First-principles data

## Na2TiCrS4 (P2/m)
r²SCAN results
remark: without LO-TO splitting
maximum zone-center phonon frequency (no LO-TO splitting): 341 cm-1

## MoCu2 (P6/mmm)
PBEsol results
remark: without LO-TO splitting
maximum zone-center phonon frequency (no LO-TO splitting): 259 cm-1

## W2Mo2GeSi7 (P4mm)
PET-MAD-S 1.6 (machine-learned potential) results
remark: without LO-TO splitting
maximum zone-center phonon frequency (no LO-TO splitting): 449 cm-1

## SrRh2B2N (I4/mmm), at 5 GPa
PBEsol results
remark: without LO-TO splitting
maximum zone-center phonon frequency (no LO-TO splitting): 1226 cm-1

## SrN6 (Fddd), at 5 GPa
AM05 results
remark: without LO-TO splitting
maximum zone-center phonon frequency (no LO-TO splitting): 2182 cm-1

## CaScCu2Pb2 (P-3m1)
HSE06 results
remark: without LO-TO splitting
maximum zone-center phonon frequency (no LO-TO splitting): 212 cm-1

## gallium (Cmcm), at 3 GPa
PET-OMat-S (machine-learned potential) results
remark: without LO-TO splitting
maximum zone-center phonon frequency (no LO-TO splitting): 187 cm-1
measured: Ga (Cmce) at ambient pressure: highest zone-centre phonon 246 cm⁻¹ (Raman scattering)

## Na3Ca3AsSb2 (P-62m)
HSE06 results
remark: without LO-TO splitting
maximum zone-center phonon frequency (no LO-TO splitting): 229 cm-1

## FeAlGe (P4/nmm), +2.25% shear strain between [110] and [001]
r²SCAN results
remark: without LO-TO splitting
maximum zone-center phonon frequency (no LO-TO splitting): 371 cm-1

## Sn2CdO2Cl2 (C2/m), lattice parameters set to Sn2ZnO2Cl2 values
r²SCAN+rVV10 results
remark: without LO-TO splitting
maximum zone-center phonon frequency (no LO-TO splitting): 521 cm-1

## carbon (R-3m), +3.6% uniaxial strain parallel to [0001]
rVV10 results
remark: doubtful: the k-mesh, or the interpolation on it, may be too coarse; without LO-TO splitting
maximum zone-center phonon frequency (no LO-TO splitting): 1550 cm-1
measured: unstrained C (diamond, Fd-3m): highest zone-centre phonon 1332 cm⁻¹ (single crystal, Raman)

## HfNb2C2N (P3m1)
PET-OMat-S (machine-learned potential) results
remark: without LO-TO splitting
maximum zone-center phonon frequency (no LO-TO splitting): 616 cm-1